First-principles data

Calculations on RhCo3 in P-6m2, #187 with DFT (PBE) yield a lattice constant a of 2.591 Å, a lattice constant c of 8.197 Å, a density of 9.744 g/cm³, a mean distance to the nearest neighbour of 2.499 Å and a mean distance from Rh to its 12 nearest neighbours of 2.599 Å.
With r2SCAN meta-GGA, we obtain for Sc2InGaO6 in Cm, #8 a lattice constant a of 11.39 Å, a lattice constant b of 3.153 Å and a lattice constant c of 6.847 Å.
Calculations on Se incorporated on the Sb sublattice (site 2 of 4) in InGa6Sb7 in Imm2, #44 (with 14.3% selenium) with DFT (PBEsol) yield a lattice constant a of 4.451 Å, a lattice constant b of 30.19 Å, a lattice constant c of 6.070 Å, a mean distance from the doped site to its 4 nearest neighbours of 2.563 Å and a change in volume per atom of -0.825 %.
With DFT-LDA, we obtain for fcc Ni a lattice constant a of 3.425 Å. In experiments on Ni (Fm-3m), a = 3.52 Å.
Calculations on Al incorporated on the Si sublattice (next to 4 Si) in SnGeSi4 in P3m1, #156 (1 in every 16 substituted) with r2SCAN meta-GGA yield a lattice constant a of 4.010 Å, a lattice constant c of 9.904 Å, a mean distance from the doped site to its 4 nearest neighbours of 2.449 Å and a change in volume per atom of 0.830 %.
Calculations on Al substituting for Mg (site 2 of 2) in CdMg3O4 in P-4m2 (1 in 12) with r2SCAN meta-GGA yield a lattice constant a of 3.309 Å, a lattice constant c of 9.358 Å, a mean distance from the doped site to its 4 nearest neighbours of 1.799 Å and a change in volume per atom of -0.423 %.
Calculations on HfTiSi2O8 in I-4m2, #119 with DFT (PBE) yield a lattice constant a of 6.501 Å, a lattice constant c of 5.964 Å, a density of 5.409 g/cm³, a mean distance to the nearest neighbour of 1.710 Å and a mean distance from Si to its 4 nearest neighbours of 1.637 Å.
Calculations on La2Ru6InSi3 in Pmm2, #25 with DFT (PBEsol) yield a lattice constant a of 3.692 Å, a lattice constant b of 5.585 Å and a lattice constant c of 10.09 Å.
Calculations on Li4InVO6 in Cm, #8 with DFT (PBEsol) yield a lattice constant a of 5.607 Å, a lattice constant b of 9.949 Å, a lattice constant c of 4.973 Å, a density of 3.466 g/cm³, a mean distance to the nearest neighbour of 1.812 Å and a β of the conventional cell of 90.39 °.
With DFT (PBEsol), we obtain for Pb incorporated on the Ag sublattice in Cs2AgBiF6 in Fm-3m, #225 (1 in every 4 substituted) a lattice constant a of 9.423 Å, a mean distance from the doped site to its 6 nearest neighbours of 2.414 Å and a change in volume per atom of 3.440 %.
With r2SCAN meta-GGA, we obtain for Zn incorporated on the Cd sublattice (next to 4 Se) in Cd3Se2Te in P6_3mc, #186 (1 in every 18 substituted) a lattice constant a of 4.419 Å, a lattice constant c of 21.68 Å, a mean distance from the doped site to its 4 nearest neighbours of 2.509 Å and a change in volume per atom of -1.317 %.
Calculations on NiAs-type IrSn in P63/mmc with DFT (PBE) yield a lattice constant a of 4.026 Å, a lattice constant c of 5.647 Å, a density of 13.03 g/cm³, a mean distance to the nearest neighbour of 2.719 Å and a shortest distance between two atoms of 2.719 Å. Experiment gives it a = 3.988, c = 5.567 Å (NiAs type).
With DFT (PBE), we obtain for InGaO3 in R-3, #148 a lattice constant a of 5.293 Å and a lattice constant c of 14.27 Å.
With DFT (PBEsol), we obtain for Au2SnTe3 in Imm2, #44 a lattice constant a of 4.554 Å, a lattice constant b of 13.40 Å, a lattice constant c of 6.264 Å, a density of 7.780 g/cm³, a mean distance to the nearest neighbour of 2.710 Å and a shortest distance between two atoms of 2.682 Å.
Calculations on Te substituting for As (next to 6 Ca and 3 Hg) in Ca3Hg3As2P in P3 (1 in 6) with DFT (PBE) yield a lattice constant a of 7.882 Å, a lattice constant c of 4.236 Å, a mean distance from the doped site to its 9 nearest neighbours of 3.304 Å and a change in volume per atom of 3.903 %.
With DFT (PBEsol), we obtain for Cd substituting for Ag in CaAgPO4 in Cmcm (1 in 4) a lattice constant a of 5.607 Å, a lattice constant b of 9.162 Å, a lattice constant c of 7.007 Å, a mean distance from the doped site to its 4 nearest neighbours of 2.453 Å and a change in volume per atom of 1.340 %.
Calculations on NbPt2 in Immm, #71 with DFT (PBE) yield a lattice constant a of 2.832 Å, a lattice constant b of 3.978 Å, a lattice constant c of 8.562 Å, a density of 16.63 g/cm³, a mean distance to the nearest neighbour of 2.812 Å and a shortest distance between two atoms of 2.810 Å. When it is measured, a = 2.801, b = 3.951, c = 8.459 Å (diffraction, on the paper's own axes).
Calculations on Al2BP3 in I-4m2 with DFT (PBEsol) yield a lattice constant a of 3.598 Å and a lattice constant c of 16.05 Å.
With DFT (PBEsol), we obtain for P incorporated on the C sublattice (next to 3 Si and 1 W) in WSiC2 in P3m1, #156 (with 6.25% phosphorus) a lattice constant a of 3.127 Å, a lattice constant c of 11.15 Å, a mean distance from the doped site to its 4 nearest neighbours of 2.247 Å and a change in volume per atom of 2.848 %.
Calculations on Cl incorporated on the C sublattice (site 2 of 4) in Zr2CN in Pm, #6 (with 12.5% chlorine) with r2SCAN meta-GGA yield a lattice constant a of 5.590 Å, a lattice constant b of 3.263 Å, a lattice constant c of 11.30 Å, a mean distance from the doped site to its 6 nearest neighbours of 2.527 Å and a change in volume per atom of 2.432 %.
With r2SCAN meta-GGA, we obtain for InGa3P3As in P1, #1 a lattice constant a of 3.964 Å, a lattice constant b of 6.881 Å, a lattice constant c of 6.886 Å, a density of 4.609 g/cm³, a mean distance to the nearest neighbour of 2.388 Å and a mean distance from As to its 4 nearest neighbours of 2.463 Å.
With r2SCAN meta-GGA, we obtain for Ge incorporated on the As sublattice (4-fold site) in As2PN5 in Cm, #8 (with 12.5% germanium) a lattice constant a of 14.26 Å, a lattice constant b of 2.759 Å, a lattice constant c of 4.589 Å, a mean distance from the doped site to its 4 nearest neighbours of 1.817 Å and a change in volume per atom of 0.513 %.
With DFT (PBEsol), we obtain for MgZnSe2 in R3m, #160 a lattice constant a of 4.085 Å, a lattice constant c of 20.11 Å, a density of 4.245 g/cm³, a mean distance to the nearest neighbour of 2.472 Å and a mean distance from Se to its 4 nearest neighbours of 2.506 Å.
With DFT (PBEsol), we obtain for Sc6NiTe2 in P31m a lattice constant a of 7.687 Å and a lattice constant c of 3.681 Å.
With r2SCAN+D3(BJ), we obtain for As incorporated on the Se sublattice (1-fold site) in AgP2BiSe6 in R-3, #148 (1 in every 24 substituted) a lattice constant a of 6.651 Å, a lattice constant c of 40.00 Å, a mean distance from the doped site to its nearest neighbour of 2.271 Å and a change in volume per atom of -0.181 %.
Calculations on SnSSe in P6_3mc, #186 (+1.6% biaxial strain in the (0001) plane, indexed on the ordered cell) with PBE+D3(BJ) yield a lattice constant a of 3.814 Å and a lattice constant c of 11.60 Å.
With r2SCAN meta-GGA, we obtain for Al3NPAs in Imm2, #44 a lattice constant a of 3.676 Å, a lattice constant b of 3.679 Å, a lattice constant c of 15.14 Å, a density of 3.257 g/cm³, a mean distance to the nearest neighbour of 2.183 Å and a shortest distance between two atoms of 2.025 Å.
With DFT (PBEsol), we obtain for Ag substituting for Cu (site 1 of 3) in ZrTiCu2 in Cm (1 in 12) a lattice constant a of 6.230 Å, a lattice constant b of 8.265 Å, a lattice constant c of 4.955 Å, a mean distance from the doped site to its 10 nearest neighbours of 2.773 Å and a change in volume per atom of 1.597 %.
With DFT (PBEsol), we obtain for TiPt3 in Cmmm, #65 ((110) biaxial strain, ε∥ = -0.5%) a lattice constant a of 5.485 Å, a lattice constant b of 5.535 Å and a lattice constant c of 3.879 Å.
With DFT (PBEsol), we obtain for cubic NiP2 in Pa-3, #205 a lattice constant a of 5.396 Å, a density of 5.100 g/cm³, a mean distance to the nearest neighbour of 2.211 Å and a shortest distance between two atoms of 2.191 Å. As measured, it has a = 5.471 Å (pyrite, single crystal) and a density of 4.7 g/cm³ (pyrite).
Calculations on Cs substituting for K in elpasolite Rb2KGaF6 in Fm-3m (1 in 4) with DFT (PBE) yield a lattice constant a of 9.111 Å, a mean distance from the doped site to its 6 nearest neighbours of 2.674 Å and a change in volume per atom of 4.648 %.
Calculations on B20 CoGe in P213 with DFT (PBE) yield a lattice constant a of 4.639 Å. When CoGe (P213) is measured, a = 4.631 Å (cubic B20 (FeSi type), powder, earlier published value).